DFT results

When a nanosheet of ReSeTe (keeping the WSeTe lattice) is calculated with DFT-PBE, the DOS within ~0.2 eV of E_F is 1.311 states/eV per atom. We ran RPBE on Heusler NbRu2Al (at a pressure of 1.5 GPa) and found that its DOS within ~0.2 eV of E_F is 0.072 states/eV per atom. In the lab, unstrained Ba2CoWO6 (cubic double perovskite, rock-salt ordered, Fm-3m) shows an ordered moment of 2 μB (powder, for Co, 2 K, neutron diffraction). We ran DFT-PBE on double perovskite Ba2CoWO6 (-0.75% isotropic strain within the (001) plane) and found that its DOS within ~0.2 eV of E_F is 0.453 states/eV per atom, its spin polarisation in the vicinity of the Fermi level is -99.97 % and its largest local magnetic moment (spin contribution) is 2.565 μ_B. When monoclinic CoPdNi2 (C2/m, No. 12) is calculated with DFT-r2SCAN, the DOS within ~0.2 eV of E_F is 1.027 states/eV per atom, the ⟨v_F⟩ is 2.968 10⁵ m/s, the spin polarisation in the vicinity of the Fermi level is -73.27 % and the largest local magnetic moment (spin contribution) is 2.092 μ_B. When monoclinic Na4NiPdAs4 (C2/m, No. 12) is calculated with revPBE, the DOS within ~0.2 eV of E_F is 0.166 states/eV per atom. When CrNbCN (R3m) is calculated with DFT-PBE, the DOS within ~0.2 eV of E_F is 0.274 states/eV per atom, the ⟨v_F⟩ is 4.425 10⁵ m/s, the spin polarisation in the vicinity of the Fermi level is -32.16 % and the largest local magnetic moment (spin contribution) is 2.200 μ_B. We ran PW91 on a nanosheet of niobium diselenide and found that its DOS within ~0.2 eV of E_F is 0.914 states/eV per atom. We ran DFT-PBE on monoclinic NiCu5 (C2/m, No. 12) and found that its DOS within ~0.2 eV of E_F is 0.435 states/eV per atom. We ran DFT (LDA) on tetragonal silver copper sulfide (P4/nmm, No. 129) (at a pressure of 12 GPa) (remark: doubtful) and found that its DOS within ~0.2 eV of E_F is 0.071 states/eV per atom. When trigonal HfSeTe (P3m1, No. 156) is calculated with rVV10, the DOS within ~0.2 eV of E_F is 0.213 states/eV per atom and the ⟨v_F⟩ is 4.151 10⁵ m/s. When InGaNAs (R3m) is calculated with r2SCAN+D3(BJ), the DOS within ~0.2 eV of E_F is 0.340 states/eV per atom and the ⟨v_F⟩ is 7.963 10⁵ m/s. When trigonal LiMo3S6 (P-3m1, No. 164) (at a pressure of 3 GPa) is calculated with DFT-r2SCAN, the DOS within ~0.2 eV of E_F is 0.511 states/eV per atom.